First-principles data

* InAl3P2Sb2 (Cm): DFT (PBEsol) (remark: without LO-TO splitting) highest optical phonon frequency at Γ 425 cm^-1
* RbKLi2Se2 (P4mm), ε_biax = -3% in the (110) plane: r2SCAN+D3(BJ) (remark: without LO-TO splitting) highest optical phonon frequency at Γ 385 cm^-1
* SnGe (P3m1), ε_biax = +0.75% in the (11-20) plane: GFN1-xTB (tight binding) (remark: without LO-TO splitting) highest optical phonon frequency at Γ 261 cm^-1
* Sn4SSe3 (R-3m), constrained to the Pb4SSe3 lattice: DFT (r2SCAN) (remark: without LO-TO splitting) highest optical phonon frequency at Γ 182 cm^-1
* FrRbAg2Te2 (P-3m1), on the lattice of FrKAg2Te2: DFT (PBEsol) (remark: without LO-TO splitting) highest optical phonon frequency at Γ 144 cm^-1
* Sc3TaN4 (Cmmm): PET-OMAD-S (machine-learned potential) (remark: without LO-TO splitting) highest optical phonon frequency at Γ 621 cm^-1
* full-Heusler MnFe2Si, +1.2% [110]/[001] shear strain: DFT (PBEsol) (remark: without LO-TO splitting) highest optical phonon frequency at Γ 360 cm^-1
* CoPdAgIn (Pmmm), +3% [001]/[010] shear strain: CHGNet 0.3.0 (machine-learned potential) (remark: doubtful: it relaxed to a cell whose proportions differ from the given one's by over 8%; without LO-TO splitting) highest optical phonon frequency at Γ 200 cm^-1
* Re2GaC (R3m): hybrid DFT (HSE06) (remark: without LO-TO splitting) highest optical phonon frequency at Γ 715 cm^-1
* VCo3Al2 (P4/mmm): SevenNet-0 (machine-learned potential) (remark: without LO-TO splitting) highest optical phonon frequency at Γ 351 cm^-1
* Zn3Hg3SeTe5 (Pmm2): DFT (PBEsol) (remark: without LO-TO splitting) highest optical phonon frequency at Γ 186 cm^-1
* CuPS3 (P42/mnm), at a pressure of 8 GPa: r2SCAN+D4 (remark: without LO-TO splitting) highest optical phonon frequency at Γ 602 cm^-1
* InGaAl2N4 (P3m1): DFT (PBEsol) (remark: without LO-TO splitting) highest optical phonon frequency at Γ 781 cm^-1
* yttrium oxysulfide (P-3m1), constrained to the Bi2O2S lattice: MACE-MPA-0 (machine-learned potential) (remark: without LO-TO splitting) highest optical phonon frequency at Γ 391 cm^-1
* Cd3Mg2S4Te (R3m): PET-OMat-S+D3(BJ) (machine-learned potential) (remark: without LO-TO splitting) highest optical phonon frequency at Γ 380 cm^-1
* alpha-vanadium pentoxide (Pmmn), ε_biax = +3% in the (100) plane: r2SCAN+D3(BJ) (remark: without LO-TO splitting) highest optical phonon frequency at Γ 1052 cm^-1 [lab value: unstrained V2O5 (Pmmn): highest zone-centre phonon 992 cm⁻¹ (Raman spectroscopy)]
* Tl2GeS (I-42d): optB88-vdW (remark: without LO-TO splitting) highest optical phonon frequency at Γ 192 cm^-1
* Ba3As2O8 (R-3m): DFT (r2SCAN) (remark: without LO-TO splitting) highest optical phonon frequency at Γ 837 cm^-1
* Na2InBiIBr5 (P1): PET-OMat-S (machine-learned potential) (remark: without LO-TO splitting) highest optical phonon frequency at Γ 148 cm^-1
* Al4P2AsSb (Pmm2): GFN1-xTB (tight binding) (remark: without LO-TO splitting) highest optical phonon frequency at Γ 409 cm^-1
* MoMnFeAl (P4mm), ε_biax = +2.4% in the (100) plane: hybrid DFT (HSE06) (remark: without LO-TO splitting) highest optical phonon frequency at Γ 362 cm^-1
* Li3AgI4 (I-42m): DFT (PBEsol) (remark: without LO-TO splitting) highest optical phonon frequency at Γ 314 cm^-1
* beta-beryllium oxide, [100] axis strained uniaxially by +1.5%: DFT (r2SCAN) (remark: without LO-TO splitting) highest optical phonon frequency at Γ 993 cm^-1 [lab value: unstrained BeO (bromellite, P63mc): highest zone-centre phonon 1097 cm⁻¹ (Raman)]
* Na2Ga2S2TeSe (Pm): DFT (PBEsol) (remark: without LO-TO splitting) highest optical phonon frequency at Γ 446 cm^-1